Computed values

At the DFT (PBE) level, MgNb2Se6 in No. 136 shows a V/N of 25 Å³ per atom.

At the DFT (r2SCAN) level, MnPtTe2 in No. 51 (+2% uniaxial strain parallel to [100]) (remark: doubtful: it relaxed to a cell whose proportions differ from the given one's by over 8%) shows a V/N of 23 Å³ per atom.

At the DFT (PBE) level, ordered Ta2In0.5Al0.5C in No. 187 shows a V/N of 15 Å³ per atom.

According to PET-OMat-S (machine-learned potential), ordered In0.5Ga0.5Sb0.5As0.5 in No. 160 has a V/N of 30 Å³ per atom.

According to DFT (r2SCAN), YAl2GaN4 in No. 139 has a V/N of 11 Å³ per atom.

At the MACE-MPA-0 (machine-learned potential) level, Nb5Co11 in P4mm shows a V/N of 13 Å³ per atom.

Measurements on SnSe (Fm-3m) find a volume of 27.27 Å³/atom (diffraction). According to DFT (r2SCAN), NaCl-type SnSe has a V/N of 27 Å³ per atom.

At the SevenNet-l3i5 (machine-learned potential) level, Ta2TiCo9 in No. 164 (-1.2% uniaxial strain parallel to [0001]) shows a V/N of 12 Å³ per atom.

In the lab, FeO (Fm-3m) shows a volume of 10.12 Å³/atom (298 K, diffraction). According to DFT (PBEsol), FeO in Fm-3m has a V/N of 10 Å³ per atom.

According to DFT (r2SCAN), ordered In0.25Ga0.75N in No. 156 has a V/N of 12 Å³ per atom.

According to DFT (PBE), TaW3Si8 in No. 139 (+3% uniaxial strain parallel to [001]) has a V/N of 14 Å³ per atom.

According to DFT (PBEsol), ScGaO3 in I4/mcm has a V/N of 10 Å³ per atom.